First-principles data

Calculations on RuCu2 (space group I4/mmm, no. 139) with DFT (r2SCAN) yield a mass density of 10.28 g cm⁻³, an average nearest-neighbor distance of 2.535 Å, a lattice constant a of 2.535 Å, a c-axis length of 11.47 Å and an average distance from the Ru site to its 12 nearest neighbors of 2.615 Å.

Calculations on AlB2-type hafnium diboride (space group P6/mmm, no. 191) with DFT (PBEsol) yield a mass density of 11.36 g cm⁻³, an average nearest-neighbor distance of 2.037 Å, a lattice constant a of 3.128 Å, a c-axis length of 3.454 Å and an average distance from the Hf site to its 12 nearest neighbors of 2.499 Å. Experimentally, HfB2 (P6/mmm) has a density of 11.01 g/cm³ and a = 3.142, c = 3.477 Å (powder, 300 K, X-ray diffraction).

Calculations on LiZnSb (space group P4/nmm) with DFT (PBEsol) yield a mass density of 5.346 g cm⁻³, an average nearest-neighbor distance of 2.768 Å, a lattice constant a of 4.241 Å, a c-axis length of 6.704 Å and an average distance from the Li site to its 9 nearest neighbors of 3.000 Å. In the lab, LiZnSb (GaGeLi type, P63mc) shows a density of 5.222 g/cm³.

Calculations on Ti2RuAl5 (space group P4/mmm, no. 123) with DFT (r2SCAN) yield a mass density of 4.518 g cm⁻³, an average nearest-neighbor distance of 2.717 Å, a lattice constant a of 3.842 Å, a c-axis length of 8.257 Å and an average distance from the Ti site to its 12 nearest neighbors of 2.786 Å.

With DFT (PBEsol), we obtain for NbGeSb (space group P4/nmm, no. 129) a mass density of 8.516 g cm⁻³, an average nearest-neighbor distance of 2.735 Å, a lattice constant a of 3.698 Å, a c-axis length of 8.194 Å and an average distance from the Nb site to its 9 nearest neighbors of 2.820 Å.

Calculations on TiTaNb2 (space group P4mm, no. 99) with DFT (PBEsol) yield a mass density of 9.979 g cm⁻³, an average nearest-neighbor distance of 2.813 Å, a lattice constant a of 3.260 Å, a c-axis length of 6.492 Å and a mean first-shell distance ⟨R⟩ for the Nb site of 2.933 Å.

Calculations on MgPbSe2 (space group P4/mmm, no. 123) with DFT (PBEsol) yield a mass density of 6.465 g cm⁻³, an average nearest-neighbor distance of 2.922 Å, a mean Pb–neighbor distance (6 nearest neighbors) of 2.924 Å and a mean Mg–neighbor distance (6 nearest neighbors) of 2.924 Å.

With DFT (PBEsol), we obtain for YInN2 (space group R-3m) a mass density of 7.169 g cm⁻³, an average nearest-neighbor distance of 2.370 Å, a lattice constant a of 3.387 Å, a c-axis length of 32.41 Å and an average distance from the Y site to its 6 nearest neighbors of 2.392 Å.

Calculations on MgS2 (space group Pa-3, no. 205) with DFT (PBEsol) yield a mass density of 2.635 g cm⁻³, an average nearest-neighbor distance of 2.250 Å, a lattice constant a of 6.063 Å and an average distance from the S site to its 4 nearest neighbors of 2.453 Å.

Calculations on cubic trivanadium silicide with DFT (PBEsol) yield a mass density of 5.971 g cm⁻³, an average nearest-neighbor distance of 2.394 Å, a lattice constant a of 4.651 Å and an average distance from the Si site to its 12 nearest neighbors of 2.600 Å. As measured, it has a density of 5.7 g/cm³ (A15) and a = 4.719 Å (cubic, single crystal, 80 K, plastically deformed under 10%, 24.9 at% Si, Kossel X-ray diffraction).

With DFT (PBEsol), we obtain for zinc-blende gallium antimonide (space group F-43m, no. 216) (biaxially strained by -2.4% in the (001) plane) a mass density of 5.730 g cm⁻³, an average nearest-neighbor distance of 2.623 Å, a shortest Sb nearest-neighbour distance of 2.623 Å, a maximum first-shell bond length around antimony of 2.623 Å and an out-of-plane strain normal to (001) of 2.076 %. Experiment gives unstrained GaSb (F-43m) a density of 5.61 g/cm³ (300 K).

With DFT (PBEsol), we obtain for LuCuS2 (space group P3m1, no. 156) a mass density of 6.691 g cm⁻³, an average nearest-neighbor distance of 2.362 Å, a lattice constant a of 3.803 Å, a c-axis length of 5.997 Å and an average distance from the Lu site to its 6 nearest neighbors of 2.666 Å.

With DFT (PBEsol), we obtain for InGaB2N4 (space group I-4, no. 82) a mass density of 6.102 g cm⁻³, an average nearest-neighbor distance of 1.713 Å, a lattice constant a of 4.309 Å, a c-axis length of 7.684 Å and an average distance from the B site to its 4 nearest neighbors of 1.609 Å.

Calculations on WSiC2 (space group P-4m2, no. 115) with DFT (r2SCAN) yield a mass density of 8.395 g cm⁻³, an average nearest-neighbor distance of 1.933 Å, a lattice constant a of 3.156 Å, a c-axis length of 9.374 Å and an average distance from the W site to its 4 nearest neighbors of 2.030 Å.

Calculations on ZrGeC2 (space group R3m, no. 160) with DFT (r2SCAN) yield a mass density of 5.440 g cm⁻³, an average nearest-neighbor distance of 2.050 Å, a lattice constant a of 3.403 Å, a c-axis length of 17.16 Å and an average distance from the Ge site to its 4 nearest neighbors of 2.048 Å.

Calculations on HfAlCN (space group P3m1) with DFT (r2SCAN) yield a mass density of 8.601 g cm⁻³, an average nearest-neighbor distance of 2.128 Å, a lattice constant a of 3.070 Å, a c-axis length of 5.475 Å and an average distance from the Al site to its 6 nearest neighbors of 2.194 Å.

With DFT (PBEsol), we obtain for KNaTe (space group P4/nmm, no. 129) a mass density of 3.093 g cm⁻³, an average nearest-neighbor distance of 3.237 Å, a lattice constant a of 4.969 Å, a c-axis length of 8.249 Å and an average distance from the Na site to its 4 nearest neighbors of 3.113 Å.

With DFT (PBEsol), we obtain for zinc-blende silicon carbide (under uniaxial strain of -1% in the [110] direction) a mass density of 3.244 g cm⁻³, an average nearest-neighbor distance of 1.879 Å, a shortest C nearest-neighbour distance of 1.879 Å, a maximum first-shell bond length around carbon of 1.885 Å and an average Poisson strain of 0.155 %. In the lab, unstrained SiC (β, F-43m) shows a density of 3.16 g/cm³.

Calculations on In (indium) (space group Cmce, no. 64) with DFT (PBEsol) yield a mass density of 6.739 g cm⁻³, an average nearest-neighbor distance of 2.839 Å, a lattice constant a of 5.164 Å, a b-axis length of 8.693 Å, a c-axis length of 5.042 Å and an average distance from the In site to its 7 nearest neighbors of 3.050 Å. Measurements on In (distorted ccp, I4/mmm) find a density of 7.31 g/cm³.

With DFT (PBEsol), we obtain for KAgBr2 (space group P4/mmm, no. 123) a mass density of 4.554 g cm⁻³, an average nearest-neighbor distance of 3.027 Å, a mean Ag–neighbor distance (6 nearest neighbors) of 3.035 Å and a mean K–neighbor distance (6 nearest neighbors) of 3.035 Å.

With DFT (PBEsol), we obtain for LaScP2 (space group P4/mmm, no. 123) a mass density of 4.486 g cm⁻³, an average nearest-neighbor distance of 2.818 Å, a mean La–neighbor distance (6 nearest neighbors) of 2.833 Å and a mean Sc–neighbor distance (6 nearest neighbors) of 2.833 Å.

With DFT (PBEsol), we obtain for tetragonal lanthanum vanadate (space group I41/amd, no. 141) a mass density of 4.705 g cm⁻³, an average nearest-neighbor distance of 1.837 Å, a lattice constant a of 7.429 Å, a c-axis length of 6.493 Å and an average distance from the La site to its 8 nearest neighbors of 2.489 Å. Measurements on it find a = 7.457, c = 6.548 Å (powder).

Calculations on Li8SeO3 (space group Pm-3m, no. 221) with DFT (PBEsol) yield a mass density of 2.454 g cm⁻³, an average nearest-neighbor distance of 2.127 Å, a lattice constant a of 4.980 Å, a mean O–neighbor distance (8 nearest neighbors) of 2.110 Å and a mean Se–neighbor distance (8 nearest neighbors) of 2.311 Å.

Calculations on MgCdO2 (space group P4/mmm, no. 123) with DFT (PBEsol) yield a mass density of 6.043 g cm⁻³, an average nearest-neighbor distance of 2.262 Å, a mean Cd–neighbor distance (6 nearest neighbors) of 2.263 Å and a mean Mg–neighbor distance (6 nearest neighbors) of 2.263 Å.